Computed values

Ag5Cu3 (Amm2) | r2SCAN | density of states within about 0.2 eV of the Fermi level 0.257 states/eV per atom
CuAgSn6 (R-3) | PET-OMat-S (machine-learned potential) | bulk modulus 42 GPa
SnSi4 (Imm2), at the lattice parameters of GeSi4 | r2SCAN | mean distance to the nearest neighbour 2.327 Å | mean distance from the Sn site to its 4 nearest neighbours 2.495 Å
CaSnN2 (P4/nmm) | AM05 (remark: doubtful: it includes the strain energy of another functional's geometry) | energy of formation -0.39 eV/atom
Ge4SO7 (R3) | PET-OMat-S (machine-learned potential) (remark: without LO-TO splitting) | top optical phonon 657 cm-1
Ta4RhFe3 (P4/mmm), +2.25% [100]/[001] shear strain | HSE06 | net moment 0.66 μB/atom
TiNi2Si3 (I4/mmm) | LDA | calculated band gap 0.00 eV
zinc metatitanate (R-3) | r2SCAN | energy of formation -2.66 eV/atom
Nb8Ru3Cu5 (P4mm) | PBEsol | calculated band gap 0.00 eV
Ca5MgTe5S (Cm), +0.75% biaxial strain in the (100) plane | PBEsol | volume 29.2 Å³/atom
CuAl6 (C2/m) | HSE06 | calculated band gap 0.00 eV
Sn5C3Ge2 (P3m1) | r2SCAN | density 6.217 g/cm³ | mean distance to the nearest neighbour 2.289 Å | lattice constant a 3.837 Å | lattice constant c 16.23 Å
RuTeCl (P-1), P-1 order with 62% unlike pairs | PET-MAD-S 1.6 (machine-learned potential) (remark: doubtful: it includes the strain energy of another functional's geometry) | energy relative to the C2/m order 26.67 meV/atom
Hf4TiAl3 (Fmmm), +1.5% biaxial strain in the (001) plane | r2SCAN | volume 19.1 Å³/atom
Pb3CdSe2Te2 (R-3m), (11-20) in-plane biaxial strain of +1.5%, no out-of-plane cell relaxation | GFN1-xTB (tight binding) | energy relative to the unstrained cell 5.914 meV/atom | mean in-plane stress, positive in tension 2.159 GPa
niobium(IV) sulfide, 2D sheet | PBEsol | work function 5.34 eV
Hf2Ti2SnS10 (C2/m), 6 GPa | HSE06+D3(BJ) | calculated band gap 0.63 eV
Cd3ZnS3Te (P3m1) | N12 | energy of formation -0.48 eV/atom
YTa4Mn5 (P4/mmm) | PET-OMat-S (machine-learned potential) | lowest optical phonon at the zone centre (negative if imaginary) 43.12 cm⁻¹
K2TaBr6 (Fm-3m) | r2SCAN | volume 32.0 Å³/atom
HfPd2CoSi4 (Pm) | PET-OMat-S (machine-learned potential) (remark: doubtful: it relaxed to a cell whose proportions differ from the given one's by over 8%) | energy of formation -0.47 eV/atom
Y3NiIn5 (P-62m) | MACE-MPA-0 (machine-learned potential) | elastic constant C44 53.77 GPa | Poisson's ratio (Hill average) 0.274 | longitudinal speed of sound in a polycrystal 3.927 km/s | transverse speed of sound in a polycrystal 2.192 km/s | elastic Debye temperature 252.3 K
YMnFeSi2 (F222), I-4m2 configuration | PET-OMat-S (machine-learned potential) | volume 15.3 Å³/atom
cubic LaFeO3 (Pm-3m) | LAK | net moment 0.94 μB/atom; vs experiment: LaFeO3 (orthorhombic perovskite, Pnma): saturation moment per atom = 0.0088 μB (single crystal, in a saturating field, weak ferromagnetic moment of canted antiferromagnet, bulk)
Ru2IrCo3Ni2 (Pmmm), (001)-plane biaxial strain: -1.5% | PET-OMat-S (machine-learned potential) | volume 11.9 Å³/atom
WNi7 (P-6m2), -3% [1-100] uniaxial strain | EAM (force field) | volume 11.5 Å³/atom
CdHgSe2 (P4/mmm) | r2SCAN | density of states within about 0.4 eV of the Fermi level 0.267 states/eV per atom
KAlSeS (P1) | PBE0 (remark: doubtful: it includes the strain energy of another functional's geometry) | energy relative to the C2 order -1.456 meV/atom
fluorite-type americium(IV) oxide | PBEsol+SOC (remark: doubtful) | density of states within about 0.2 eV of the Fermi level 1.061 states/eV per atom
C10H14FeN4O12 (P-1) | r2SCAN+rVV10 (remark: doubtful: two programs disagree under rVV10) | lattice constant b 7.832 Å; vs experiment: a = 5.036, b = 9.626, c = 8.128 Å (292 K, X-ray diffraction, on the paper's own axes)
Si5Ge6C (Pm) | PET-OMAD-S (machine-learned potential) | energy of formation 0.17 eV/atom
AgSnBi (Fddd) | PBEsol | volume 24.4 Å³/atom